Computed values

| Crystal | Symmetry | Case | Method | Remark | Result | experiment |
|---|---|---|---|---|---|---|
| NbTaO5 | Pm | neutral O monovacancy (site 5 of 5), pure-element reservoirs, 28-atom supercell | PBE | - | energy of formation 5.71 eV | - |
| ordered AlP0.25As0.75 | Pmm2 | Cd-on-Al substitution (next to 4 As), 1 in every 16 substituted | SevenNet-l3i5 (machine-learned potential) | - | substitution energy E_sub 0.91 eV | - |
| zinc-blende gallium monoarsenide | - | (110) facet, d_slab = 16.3 Å | PBE | - | ionization energy 4.88 eV | ionisation energy 5.47 eV ((110) face) |
| SiO2 | P1 | Al substituting for Si (site 3 of 4), 1 in 8 | PBE | - | cell parameter a 4.977 angstrom; lattice constant b 7.190 angstrom; c-axis length 7.200 angstrom; average nearest-neighbor distance at the 4-coordinate dopant site 1.751 angstrom; ΔV/V (per-atom volumes) 2.498 % | - |
| potassium chloropalladite (K2PdCl4) | P4/mmm | neutral Cl monovacancy, +0.75% biaxial strain in the (001) plane, 28-atom supercell | LDA | - | total spin moment per cell 0.998 Bohr magnetons; maximum local spin moment 0.566 Bohr magnetons | - |
| zinc-blende gallium monophosphide | F-43m | neutral Ga monovacancy, 32-atom host supercell, Ga-rich regime | PBE | - | energy of formation 4.37 eV | - |
| In2Al4As5P | Cm | - | MS2 | doubtful: it includes the strain energy of another functional's geometry | E_form -0.48 eV per atom | - |
| Li4MgHg3 | Im-3m | - | MACE-MPA-0 (machine-learned potential) | - | shear sound speed (polycrystalline) 1.471 km s⁻¹; θD from elastic constants 184.6 K | - |